According to HSEsol, Cu2SnGeO6 in Pmm2 (remark: not the ground state) has a calculated band gap of 2.28 eV.
According to SCAN, CoNi₂Cu in P4/mmm (lattice parameters set to CoPt₂Cu values) has a density of states within about 0.2 eV of the Fermi level of 1.008 states/eV per atom, a mean Fermi velocity of 2.997 10⁵ m/s, a spin polarisation near the Fermi level of -65.71 % and a largest spin moment on one atom of 2.049 μB.
At the DFT-PBEsol level, half-Heusler TiCoSb (under uniaxial strain of -3% in the [110] direction) shows a lowest optical phonon at the zone centre (negative if imaginary) of 234.3 cm⁻¹, a mean lattice thermal conductivity at 300 K of 25.91 W/(m K) and a mean lattice thermal conductivity at 300 K with a single isotope of each element of 26.53 W/(m K). In experiments on TiCoSb (half-Heusler, F-43m), the thermal conductivity is 25 W/(m K) (323 K, undoped).
At the M11-L level, Ga₂Al₂N₃As in Cmm2 (lattice parameters set to Ga₂Al₂N₃P values) shows a calculated smallest direct gap of 0.469 eV.
According to SCAN0, Sr₂ScNbO₆ in C2/m (shear strain of +3.6% between the [001] and [010] directions) has a calculated band gap of 5.63 eV.
At the r2SCAN+D3(BJ) level, GaAlS2 in P-6m2 shows a volume of 21.6 Å³/atom.
At the HISS level, In₅NP₄ in R3m (under uniaxial strain of -1.5% in the [0001] direction) shows a calculated smallest direct gap of 0.413 eV, an energy relative to the unstrained cell of 2.287 meV/atom and a uniaxial stress, positive in tension of -2.099 GPa.
According to HISS, In₄Al₂NAs₅ in Pm has a volume of 23.6 Å³/atom.
At the DFT-PBEsol level, CuAu-type CuInS₂ shows an elastic constant C44 of 35.62 GPa, a Poisson's ratio (Hill average) of 0.345, a longitudinal speed of sound in a polycrystal of 4.800 km/s, a transverse speed of sound in a polycrystal of 2.337 km/s and an elastic Debye temperature of 284.2 K. In experiments on CuInS2 (I-42d), the Debye temperature is 273 K (calorimetric, low-temperature heat capacity).
According to r2SCAN+D3(BJ), Hf₂PtSe₃STe₂ in Cm ((001)-plane biaxial strain: +2%) has an energy relative to the unstrained cell of 7.651 meV/atom and a mean in-plane stress, positive in tension of 2.368 GPa.
According to PET-OMAD-S (machine-learned potential), SrSn₂ in Pnma has an energy of formation of -0.53 eV/atom.
According to DFT (r2SCAN), GaAl₄N₅ in I4/m (pressure: 16 GPa) has a lowest optical phonon at the zone centre (negative if imaginary) of 277.4 cm⁻¹ and a lattice thermal conductivity across the c axis at 300 K of 49.98 W/(m K).
According to HSEsol, NaYSeTe in I2₁2₁2₁ ((001)-plane biaxial strain: +1.6%) has a calculated band gap of 2.84 eV.
According to PET-MAD-S 1.6 (machine-learned potential), BGa₃Al₄N₈ in P3m1 has an elastic constant C44 of 101.2 GPa, a Poisson's ratio (Hill average) of 0.328, a Vickers hardness (empirical estimate) of 11.95 GPa, a longitudinal speed of sound in a polycrystal of 8.342 km/s, a transverse speed of sound in a polycrystal of 4.217 km/s and an elastic Debye temperature of 647.8 K.
According to hybrid DFT (HSE06), MgTlSbCl₆ in P312 (remark: without LO-TO splitting) has a top optical phonon of 278 cm-1.
At the HSEsol level, rhombohedral perovskite LaCuO₃ shows a volume of 11.1 Å³/atom. In the lab, it shows a volume of 11.54 Å³/atom (diffraction).
At the rev-vdW-DF2 level, Hf2S3Se in Pm shows a volume of 22.8 Å³/atom.
According to DFT (r2SCAN), Ca₂InSbO₆ in C2/m ((100)-plane biaxial strain: -1.6%) has a calculated band gap of 3.03 eV. As measured, unstrained Ca2InSbO6 (P21/c) has a band gap of 4.5 eV (powder, diffuse reflectance).
At the DFT-PBEsol level, Ag2SiTe3 in P21/c shows an energy of formation of -0.02 eV/atom.
According to DFT-PBEsol, SbPO₄ in Cmcm has an energy of formation of -1.91 eV/atom.
At the DFT-PBEsol level, SnSi₄Ge₂C in Pm shows a volume of 19.3 Å³/atom.
At the DFT-PBEsol level, ScIn₃GaN₅ in R3m shows a bulk modulus of 144 GPa.
At the SevenNet-0 (machine-learned potential) level, Mg₃GeTe₄ in I4̄2m shows an energy of formation of -0.64 eV/atom.
At the DFT (r2SCAN) level, V2PdN in R3m shows a volume of 11.5 Å³/atom.